1. Ge2 Mn7 Rb1 (No. 63): r2SCAN meta-GGA compression modulus 31 GPa
2. Ca1 Sc1 Se2 (No. 166): DFT (PBEsol) compression modulus 70 GPa
3. MnFe3Al (P21/c): r2SCAN meta-GGA cell volume per atom 12.6 Å3/atom
4. Al1 Cu2 O4 (No. 227): r2SCAN meta-GGA cell volume per atom 9.7 Å3/atom
5. Bi1 In1 S3 (No. 62): r²SCAN+rVV10 E<sub>f</sub> -0.58 eV per atom
6. Cu1 Ni2 Te2(010) slab (No. 25), non-spin-polarized: r2SCAN meta-GGA surface energy 0.28 J m⁻²
7. La1 O9 Ta3 (No. 11): r2SCAN meta-GGA compression modulus 139 GPa
8. Al1 Cs1 O4 Rb1 Tl1 (No. 82), Be dopant on an Al site: derived from HSE06, and from the study of a defect (r²SCAN, against HSE06's band edges, with one trapped carrier's self-interaction removed) distance from the dopant's acceptor transition level to the nearer of the VBM and CBM 1.54 eV
9. cadmium orthosilicate (No. 227): r2SCAN meta-GGA net magnetization 0.00 Bohr magnetons per atom
10. Ge2 Mn1 Ni12 Si10 (No. 47): r2SCAN meta-GGA modulus of rigidity (G) 100 GPa, elastic modulus (E) 253 GPa
11. Al15 N16 Y1 (No. 111): r2SCAN meta-GGA mass per unit volume 3.44 g cm⁻³, formation energy ΔE<sub>cp</sub> relative to the most competing phases 96 meV atom⁻¹, cohesive energy per atom 5.76 eV per atom
12. Bi3ScS6 (P21/c): r²SCAN+rVV10 compression modulus 63 GPa
13. norbergite-type Fe<sub>3</sub>BO<sub>6</sub>: r²SCAN+U cell volume per atom 9.6 Å3/atom [experiment: volume 9.57 Å³/atom (diffraction)]
14. Nd2Zn2SbAsO2 (P2/m): HSE06 hybrid DFT cell volume per atom 20.1 Å3/atom
15. Au1 In2 Pd1 Rh1(511) slab (No. 65): r2SCAN meta-GGA surface energy 0.95 J m⁻²
16. Al12 C12 Hf1 Zr2 (No. 164): r2SCAN meta-GGA net magnetization 0.00 Bohr magnetons per atom
17. ordered Sr<sub>0.75</sub>Ca<sub>0.25</sub>Se (No. 65): G0W0 from r²SCAN, before the exciton calculated G₀W₀ quasiparticle gap (excitonic effects neglected) 3.97 eV
18. Nb7 Ni1 S16 (No. 11): r²SCAN+rVV10 net magnetization 0.00 Bohr magnetons per atom
19. Ni1 Rh1 Te1 (No. 129): r²SCAN+rVV10 mass per unit volume 10.22 g cm⁻³, cohesive energy per atom 4.46 eV per atom, electronic density of states at the Fermi level N(E<sub>F</sub>) 0.964 per eV per atom
20. C3 Ce2 Ta2(31-1) slab (No. 12): r2SCAN meta-GGA E<sub>vac</sub> − E<sub>F</sub> 2.78 eV
21. ScCu24Al7 (Pm-3m), (110) surface: r2SCAN meta-GGA surface energy 1.75 J m⁻²
22. Ni1 Pt1(0001) slab (No. 166): r2SCAN meta-GGA surface energy 1.90 J m⁻²
23. B2 Ni1 O6 Sn1 (No. 148): r2SCAN meta-GGA mass per unit volume 5.19 g cm⁻³, formation energy ΔE<sub>cp</sub> relative to the most competing phases -26 meV atom⁻¹, cohesive energy per atom 5.84 eV per atom
24. Ba1 Se2 Zn1 (No. 62): r2SCAN meta-GGA E<sub>f</sub> -1.58 eV per atom
25. O1 Ti1 Zr3 (No. 221): r2SCAN meta-GGA net magnetization 0.00 Bohr magnetons per atom
26. Gd25Rh53 (P-3m1): r2SCAN meta-GGA mass per unit volume 11.31 g cm⁻³, formation energy ΔE<sub>cp</sub> relative to the most competing phases 2 meV atom⁻¹, cohesive energy per atom 5.69 eV per atom, electronic density of states at the Fermi level N(E<sub>F</sub>) 0.56 per eV per atom
27. Co2 Mg3 O8 Sc2 (No. 12): HSE06 hybrid DFT cell volume per atom 10.4 Å3/atom
28. Al1 Li3 O4 Sr1 (No. 2): HSE06 hybrid DFT calculated minimum direct band gap 6.41 eV
29. LaBiOS2 (Pmn21): r²SCAN+D4 net magnetization 0.00 Bohr magnetons per atom
30. Co3 Er1 Si2 (No. 74): r2SCAN meta-GGA cell volume per atom 13.1 Å3/atom
31. Er3 I1 O4 (No. 123): r2SCAN meta-GGA cell volume per atom 17.3 Å3/atom
32. Al1 Au1 Pd6(112) slab (No. 123): RPBE DFT-RPBE adsorption energy E<sub>ads</sub> of H -0.39 eV, OH adsorption energy (RPBE) 0.04 eV, relative adsorption energy E<sub>ad</sub>(H) − E<sub>ad</sub>(OH) at the RPBE level -0.43 eV